Simulation summary

| formula | space group | system | experimental value | functional | result |
|---|---|---|---|---|---|
| Nb$_3$WS$_4$Se$_4$ | - | atomically thin sheet | - | GGA-PBE | theoretical band gap 0.0 eV |
| Al$_7$P$_3$As$_4$ | C2 | - | - | SevenNet-l3i5 (machine-learned potential) | lowest optical phonon at the zone centre (negative if imaginary) 91.92 cm⁻¹ |
| CsCl-type CsI | Pm-3m | - | shear modulus 7.24 GPa (CsCl type, 298 K, Hill average of measured single-crystal constants, ultrasonic pulse), Young's modulus 18 GPa, C11 27.4 GPa (at 4.2 K, on a single crystal), C12 6.61 GPa (CsCl type, single crystal, 298 K) | r²SCAN | hole mass (harmonic mean over directions) 1.009 m_e; shear modulus (Hill average) 7.49 GPa; Young's modulus (Hill average) 18.67 GPa; elastic constant C11 24.27 GPa; elastic constant C12 6.24 GPa |
| GaAlNP | P3m1 | - | - | PET-OMAD-S (machine-learned potential) | volume 15 Å³ per atom |
| BaPbSr$_2$Hf$_4$O$_{12}$ | I4/mmm | under biaxial strain of +1% in the (001) plane | - | r²SCAN | electron effective mass 0.83 electron masses |
| ZrZn$_3$ | Fm-3m | - | - | PET-MAD-S 1.6 (machine-learned potential) | shear modulus (Hill average) 25.14 GPa; Young's modulus (Hill average) 69.02 GPa; elastic constant C11 123.4 GPa; elastic constant C12 75.57 GPa; elastic constant C13 72.16 GPa; elastic constant C33 125.9 GPa |
| GeSiO4 | I-4 | +1.2% biaxial strain in the (110) plane | - | r²SCAN | volume 16 Å³ per atom |
| TaRu$_2$Al | P4/mmm | [100] axis strained uniaxially by +1.5% | - | GGA-PBE | density of states within about 0.2 eV of the Fermi level 0.254 states/eV per atom; mean Fermi velocity 4.096 10⁵ m/s; energy relative to the unstrained cell 3.276 meV/atom; uniaxial stress, positive in tension 4.706 GPa |